Computed values

Task: estimate the GGA-PBEsol result for LaCe3Co2Ni2N2 [Fmmm].
Answer: mean bond length at the Ce site for 2-fold coordination 2.419 Å

Q: What does HSE give for the (100) surface of SrLaNiO4 [I4mm] (3.8 Å film)?
A: The VBM depth below vacuum is 5.03 eV.

Q: What does DD-r2SCANH give for neutral aluminum on the antimony site in Al4PAsSb2 [Amm2] (simulation box of 48 atoms) (remark: doubtful)?
A: The calculated largest Eg near the Fermi energy is 0.293 eV and the calculated electronic gap between occupied and empty levels is 0.293 eV.

Task: estimate the r²SCAN result for CdZrBi [P4/nmm].
Answer: mean atomic volume 25.2 A^3/atom

Task: estimate the HSE result for a (001)-oriented surface of YScSi [I4/mmm] (slab thickness = 7.6 Å).
Answer: calculated VBM–CBM gap 0.00 eV

Task: estimate the MACE-MPA-0 (machine-learned potential) result for Ti2Sn [I4/mmm].
Answer: mean atomic volume 18.3 A^3/atom
In experiments on Ti2Sn (P63/mmc), the volume is 17.81 Å³/atom (diffraction).

Task: estimate the r2SCAN+rVV10 result for a sheet of NbMo2Se4Te2 (remark: doubtful: the cell's symmetry or starting geometry may have kept it from a lower structure).
Answer: vacuum work function 5.27 eV

Q: What does r²SCAN give for Ga2BN2As [Imm2] (remark: doubtful)?
A: The orientationally averaged effective hole mass (harmonic average) is 0.266 m_0.

Task: estimate the LDA result for bismuth replacing tin in CaGa2Sn [Pnma] (on 1 of 8 sublattice sites) (remark: doubtful).
Answer: density of electronic states g(E) within roughly 0.4 eV on either side of the Fermi level 0.298 states/eV per atom

Q: What does HSE give for Nb7Ru [I4/mmm] (remark: doubtful: it includes the strain energy of another functional's geometry)?
A: The enthalpy of formation is -0.18 eV per atom.

Task: estimate the GGA-PBEsol result for Ge5Si [C2/m].
Answer: polycrystalline transverse sound velocity 3.276 km/s and Debye characteristic temperature from elastic data 383.1 K

Task: estimate the LDA result for cadmium replacing indium in CuIn2Bi2 [C2/c] (on 1 of 12 sublattice sites).
Answer: density of electronic states g(E) within roughly 0.4 eV on either side of the Fermi level 0.388 states/eV per atom

Task: estimate the vdW-DF3-opt1 result for a (100)-oriented surface of TiRhPtAu [I-4m2] (slab thickness = 11.9 Å) (remark: doubtful: it includes the strain energy of another functional's geometry).
Answer: surface energy 2.33 J/m²

Q: What does HSE give for a (0001) surface slab of Mn3Co (roughly 8 angstroms thick)?
A: The density of electronic states g(E) within roughly 0.2 eV on either side of the Fermi level is 0.702 states/eV per atom.

Q: What does r²SCAN give for Ba3OsRu2Rh3P6 [F222]?
A: The mean atomic volume is 20.0 A^3/atom.

Q: What does HSE give for the (10-11) surface of HfCu2 [P6/mmm] (11.2 Å film) (remark: doubtful: it includes the strain energy of another functional's geometry)?
A: The surface energy is 1.69 J/m².

Task: estimate the rev-vdW-DF2 result for the (101) surface of LaSc5Al4 [P4/mmm] (13.2 Å film) (remark: doubtful: it includes the strain energy of another functional's geometry).
Answer: surface energy 1.50 J/m²

Q: What does vdW-DF2 give for Li3Hg2In3Se3S5 [P1]?
A: The mean atomic volume is 26.9 A^3/atom.

Task: estimate the HSE12s result for a (110)-oriented surface of SrAg3Ga2 [C2/m] (slab thickness = 12.4 Å).
Answer: calculated VBM–CBM gap 0.00 eV

Q: What does r2SCAN+D3(BJ)-ATM give for Zr2V3W [R-3m]?
A: The density of electronic states g(E) within roughly 0.4 eV on either side of the Fermi level is 1.349 states/eV per atom.

Q: What does rev-vdW-DF2 give for a neutral palladium vacancy in PdCu4 [C2/m] (simulation box of 30 atoms)?
A: The density of electronic states g(E) within roughly 0.4 eV on either side of the Fermi level is 0.313 states/eV per atom.

Q: What does vdW-DF give for the (100) surface of Co6Pd [I4/mmm] (5.1 Å film) (remark: doubtful: it includes the strain energy of another functional's geometry)?
A: The surface energy is 2.12 J/m².

Q: What does LDA give for Ba3SrNi2H8 [Amm2] (remark: doubtful: it includes the strain energy of another functional's geometry)?
A: The energy relative to the composition-weighted average of Sr2NiH4 and Ba2NiH4 in their I4/mmm forms is 5.971 meV atom⁻¹.

Task: estimate the r2SCAN+D3(BJ) result for neutral titanium on the palladium site in Ti2Pt3Pd3 [P63/mmc] (simulation box of 48 atoms).
Answer: density of electronic states g(E) within roughly 0.4 eV on either side of the Fermi level 0.438 states/eV per atom